DFT results

alpha-cuprous tetrachloroaluminate by HSE06 → calculated minimum direct band gap 4.70 eV [experiment: optical gap = 4.3 eV (powder, diffuse reflectance edge)]
triclinic HgGaF4 [No. 2] by HSE06 → calculated minimum direct band gap 4.75 eV, density 5.68 g/cm^3, E_compound − E_competing phases -1 meV/atom
monoclinic Yb2MgF6 [No. 14] by HSE06 → calculated minimum direct band gap 2.31 eV
monoclinic MnSbSe2I [No. 12] by HSE06 → calculated minimum direct band gap 1.91 eV
RbSn3SbTe5 [Cm] by HSE06 → calculated minimum direct band gap 0.40 eV
rhombohedral lithium hexafluoroniobate [No. 148] by HSE06 → calculated minimum direct band gap 7.67 eV
trigonal Ge3Te2Se [No. 156] by HSE06 → calculated minimum direct band gap 1.02 eV
RbTeO2F [Cm] by HSE06 → calculated minimum direct band gap 3.80 eV
RbAu3Te2 [P-3m1] by HSE06 → calculated minimum direct band gap 2.52 eV
CsYHgSe3 [Cmcm] by HSE06 → calculated minimum direct band gap 2.36 eV [experiment: band gap = 2.54 eV (orthorhombic, single crystal, (001) face, measured on (001) crystal face)]
MoO3 [Pm-3m] by HSE06 → calculated minimum direct band gap 1.94 eV [experiment: MoO3 (orthorhombic alpha-MoO3, Pnma): smallest direct gap = 3.2 eV (nanostructure, diffuse reflectance spectroscopy)]
rhombohedral Li2VSbO6 [No. 146] by HSE06 → calculated minimum direct band gap 3.51 eV